HSE06 run on LiBeP in P4/nmm finished: computed direct band gap = 2.24 eV
HSE06 run on Al2HgS4 in Fd-3m, cubic finished: computed direct band gap = 2.38 eV, bandgap calculated with spin–orbit coupling (SOC) = 2.35 eV, crystallographic density D_x = 4.65 g cm⁻³, energy above the lowest-energy combination of other phases = 10 meV atom⁻¹ [measured: density 4.68 g/cm³ (spinel, metastable high-pressure phase, X-ray density)]
HSE06 run on GaYTe2 in R-3m, rhombohedral finished: computed direct band gap = 1.32 eV, bandgap calculated with spin–orbit coupling (SOC) = 0.13 eV
HSE06 run on Pr3Sr2As4Br in P6_3/mmc, hexagonal (remark: 4f levels left out) finished: computed direct band gap = 0.90 eV
r2SCAN+rVV10 run on NaVO3 (sodium metavanadate) in R3c, rhombohedral finished: computed direct band gap = 2.55 eV [measured: NaVO3 (C2/c): band gap 3.1 eV (powder, 295 K, diffuse reflectance)]
HSE06 run on ordered Hf0.5Ti0.5O2 in P2_1/c, monoclinic finished: computed direct band gap = 3.74 eV, bandgap calculated with spin–orbit coupling (SOC) = 3.74 eV [measured: Hf0.5Ti0.5O2 (orthorhombic, Pbcn): optical gap 3.42 eV (film, annealed, indirect allowed transition, XPS Hf:Ti 0.38:0.62, optical absorption)]
HSE06 run on PbCa3Te4 in Pm-3m, cubic finished: computed direct band gap = 1.62 eV
HSE06 run on SnB2O5 in P2_1/c, monoclinic finished: computed direct band gap = 3.93 eV, crystallographic density D_x = 5.43 g cm⁻³
r2SCANh run on Mo2Si2O7 in C2/m, monoclinic finished: computed direct band gap = 3.33 eV, crystallographic density D_x = 4.68 g cm⁻³, energy above the lowest-energy combination of other phases = 99 meV atom⁻¹
HSE06 run on V3O7F in Pmmn, orthorhombic finished: computed direct band gap = 4.20 eV, crystallographic density D_x = 3.36 g cm⁻³, energy above the lowest-energy combination of other phases = 91 meV atom⁻¹
HSE06 run on NbTaRaSe4 in Pbcm, orthorhombic finished: computed direct band gap = 1.01 eV, crystallographic density D_x = 7.56 g cm⁻³, energy above the lowest-energy combination of other phases = 10 meV atom⁻¹
HSE06 run on ilmenite SnTiO3 finished: computed direct band gap = 2.65 eV, bandgap calculated with spin–orbit coupling (SOC) = 2.17 eV [measured: band gap 1.82 eV (powder, diffuse reflectance)]
HSE06 run on ordered Cd0.5Zn0.5As2 in P2_1/c, monoclinic finished: computed direct band gap = 0.97 eV
HSE06 run on half-Heusler NiYSb finished: computed direct band gap = 1.50 eV
HSE06 run on In2LiPTe2 in I-4m2, tetragonal finished: computed direct band gap = 1.61 eV
HSE06 run on IrBaLiF6 in P2_1/c, monoclinic finished: computed direct band gap = 4.76 eV
HSE06 run on V2CoSe4 in C2/m, monoclinic finished: computed direct band gap = 1.27 eV
HSEsol run on Ga2GeSe in I-42d, tetragonal finished: computed direct band gap = 1.23 eV, crystallographic density D_x = 5.20 g cm⁻³, energy above the lowest-energy combination of other phases = 1 meV atom⁻¹
HSE06 run on MoAlO4 in C2/m, monoclinic finished: computed direct band gap = 2.24 eV, bandgap calculated with spin–orbit coupling (SOC) = 2.16 eV, crystallographic density D_x = 5.31 g cm⁻³, energy above the lowest-energy combination of other phases = 23 meV atom⁻¹
HSE06 run on V2CdMg2O8 in P2_1/c, monoclinic finished: computed direct band gap = 5.05 eV
HSE06 run on CuLi2Sb in F-43m, cubic finished: computed direct band gap = 1.93 eV
HSE06 run on BeB2CN4 in P1, triclinic finished: computed direct band gap = 4.26 eV
HSE06 run on Cs2SnGeTe4 in C2 finished: computed direct band gap = 1.15 eV
HSE06 run on Na3Te2Br in R-3c, rhombohedral finished: computed direct band gap = 2.14 eV